Simulation summary

crystal, symmetry, system, method, remark, result, expt.
trigonal Ag2ZnSiSe4, "P-3m1, trigonal", -, DFT (LDA), -, electronic density of states near the Fermi level (within about 0.2 eV) 0.414 states/eV per atom, -
trigonal Mo2Ru3, "P-3m1, trigonal", at p = 10 GPa, DFT-r2SCAN, -, (V − V0)/V0 -3.134 %, -
cubic SiC7, "P-43m, cubic", -, PET-OMAD-S (machine-learned potential), -, bulk modulus B0 336 GPa, -
Cs2LiBiCl6, P4/mmm, -, PET-OMat-S (machine-learned potential), -, C44 5.58 GPa, -
orthorhombic K2PtSeS, "Pmmm, orthorhombic", -, DFT-PBE, -, lowest ω_opt(Γ) (< 0 if imaginary) 33.46 1/cm, -
rhombohedral Sn2Si2CGe3, "R3m, rhombohedral", -, DFT-r2SCAN, -, a-axis lattice constant 3.948 Å; c lattice constant 39.21 Å; ρ_calc 4.927 g/cm³; average nearest-neighbor distance 2.370 Å, -
SnHgBi4Te8, -, ultrathin sheet, HSE06@PBE, doubtful, EA 4.88 eV, -
orthorhombic Ni2InBi, "Pmn2_1, orthorhombic", -, revTPSS, -, V/N 16.9 Å³ per atom, -
monoclinic Ca2FeSbO6, "P2_1/m, monoclinic", at p = 1.5 GPa, DFT-PBE, not the ground state, V/N 12.0 Å³ per atom, -
orthorhombic ordered Hf0.25Zr0.25Ti0.5O2, "C222, orthorhombic", under uniaxial strain of +1.5% in the [010] direction, DFT-PBE, -, V/N 13.1 Å³ per atom, -
rhombohedral ordered Cs0.5Li0.5NbS3, "R32, rhombohedral", -, DFT-PBEsol, -, ρ_calc 4.057 g/cm³; average nearest-neighbor distance 2.506 Å; a-axis lattice constant 6.662 Å; c lattice constant 16.55 Å; mean Cs-site bond distance (CN = 3) 3.145 Å, -
monoclinic TiHf2SiO8, "Pm, monoclinic", -, DFT-PBEsol, -, calculated direct band gap 1.937 eV, -
VW2CN2, Cm, -3% biaxial strain in the (010) plane, DFT-PBE, -, electronic density of states near the Fermi level (within about 0.2 eV) 0.311 states/eV per atom; E_strained − E_unstrained 50.02 meV atom⁻¹; mean in-plane normal stress in the tension-positive convention -28.44 GPa, -
trigonal CoPt3Ni2Si3, "P3m1, trigonal", -, MACE-MPA-0 (machine-learned potential), without LO-TO splitting, highest Γ-point phonon frequency 390 1/cm, -
ZnTe, -, -, DFT-PBEsol, -, modulus of rigidity (Hill average) 24.48 GPa; E_VRH 63.36 GPa; C11 72.47 GPa; C12 40.73 GPa; C44 32.74 GPa, "shear modulus 23.4 GPa, Young's modulus 61.1 GPa, C11 71.34 GPa (cubic, single crystal, 298 K), C12 40.8 GPa (zincblende, 298 K), C44 31.2 GPa (cubic)"
cubic CaZrO3, "Pm-3m, cubic", -, DFT-r2SCAN, -, V/N 13.9 Å³ per atom, volume 12.99 Å³/atom (diffraction)
berlinite AlPO4, -, -, MACE-MPA-0 (machine-learned potential), -, V/N 14.0 Å³ per atom, "volume 12.88 Å³/atom (298 K, diffraction)"
orthorhombic Cr2AlB2, "Cmmm, orthorhombic", -, SevenNet-l3i5 (machine-learned potential), -, V/N 9.5 Å³ per atom, -
MgSnS2, -, ultrathin sheet, HSE06@PBE, doubtful, EA 4.37 eV, -
tetragonal Cu2ZnSnS4, "I-4, tetragonal", -, DFT-PBE, -, V/N 20.4 Å³ per atom, "volume 20.02 Å³/atom (293 K, diffraction)"
tetragonal Ba2ZrSnO6, "P4/mmm, tetragonal", +2.4% (110) biaxial strain, MACE-MPA-0+D3(BJ) (machine-learned potential), -, E_strained − E_unstrained 14.86 meV atom⁻¹; mean in-plane normal stress in the tension-positive convention 6.375 GPa, -
rhombohedral TiTa2NbN4, "R3m, rhombohedral", -, DFT-PBE, -, calculated electronic band gap 0.00 eV, -
GeSn2N4, P21/m, +1% uniaxial strain along [001], DFT-PBEsol, doubtful, reciprocal of the direction-averaged inverse hole effective mass 3.820 m₀, -
Sc2BiAlO6, R3, -, SevenNet-0 (machine-learned potential), -, modulus of rigidity (Hill average) 60.87 GPa; E_VRH 161.1 GPa; C11 254.6 GPa; C12 127.4 GPa; C13 104.1 GPa; C33 204.7 GPa, -